According to r²SCAN+SOC, InTa₃B₈ (P6/mmm) has a volume of 10.6 Å³/atom.
At the rev-vdW-DF2 level, NaIn₂GaI₄ (P2/m) (+1.5% uniaxial strain parallel to [001]) shows a volume of 38.7 Å³/atom.
According to HSE06, L12 Ni₃Sn has a volume of 12.5 Å³/atom. As measured, Ni3Sn (Pm-3m) has a volume of 13.03 Å³/atom (diffraction).
At the HSE06 level, Li₂AcAlSe₃S (Cm) shows a volume of 23.0 Å³/atom.
According to HSE06, Sr₂PdPtAs₂ (Pc) has a volume of 23.3 Å³/atom.
According to PBEsol, SiGe (Imm2) has a volume of 21.3 Å³/atom.
According to PBEsol, Na₈SeS₃ (Pm3̄m) has a volume of 23.5 Å³/atom.
According to HSE06, TaTiAu₈ (Cmmm) has a volume of 17.4 Å³/atom.
At the r²SCAN level, TiNb₂Fe₂Pd (I4mm) shows a volume of 14.4 Å³/atom.
According to LDA, LiGeN (P6₃mc) has a volume of 11.7 Å³/atom.
According to MS0, MgTiF6 (Fm-3m) has a volume of 14.2 Å³/atom.
At the PBEsol level, MoAl (Pmma) shows a volume of 15.0 Å³/atom.
According to PBEsol, BaZn3Ga (I4mm) has a volume of 21.1 Å³/atom.
At the r²SCAN level, La₄Al₃Ga (Cm) shows a volume of 29.4 Å³/atom.
According to PBEsol, SrPbHf₂O₆ (Imm2) (-2% uniaxial strain parallel to [001]) has a volume of 13.5 Å³/atom.
At the LDA level, Cu2Al3 (P-3m1) shows a volume of 14.0 Å³/atom.
According to LDA, CdGePBi (I2₁2₁2₁) has a volume of 26.6 Å³/atom.
According to r²SCAN+D3(BJ)-ATM, Cd₃HgSe₃Te (Cm) has a volume of 30.1 Å³/atom.
According to PBEsol, TlNiF₆ (R3̄) has a volume of 13.1 Å³/atom.
According to SevenNet-l3i5 (machine-learned potential), Rb₂MnCl₅Br (I4mm) has a volume of 29.7 Å³/atom.
According to PET-OMAD-S (machine-learned potential), FeCoAl₂ (Fm3̄m) (P = 5 GPa) has a volume of 11.0 Å³/atom.
According to r²SCAN, β-PtAl has a volume of 14.4 Å³/atom.
At the r²SCAN level, Ir3NiSi2 (P-4m2) shows a volume of 14.2 Å³/atom.
At the HSE06 level, Cd₄HgSeTe₄ (I4̄) shows a volume of 34.0 Å³/atom.
At the HSEsol+SOC level, TiTa₂Al₂ (P4/mbm) shows a volume of 16.4 Å³/atom.
At the SevenNet-l3i5 (machine-learned potential) level, Ta₂NbMoC₃ (R3m) shows a volume of 12.4 Å³/atom.
At the SCAN level, Sr₃ZnO (Pm3̄m) shows a volume of 27.3 Å³/atom.
At the r²SCAN+rVV10 level, Cd₃MgSe₄ (R3m) shows a volume of 27.8 Å³/atom.
At the SCAN+rVV10 level, AgCu₅ (P4/mmm) shows a volume of 12.2 Å³/atom.
According to r²SCAN, Pd4In3GaSn4 (P-43m) has a volume of 21.6 Å³/atom.
According to PBEsol, In₆PAs₅ (P3m1) has a volume of 27.7 Å³/atom.
At the LAK level, Co2C (Pnnm) shows a volume of 9.2 Å³/atom. In experiments on it, the volume is 9.38 Å³/atom (diffraction).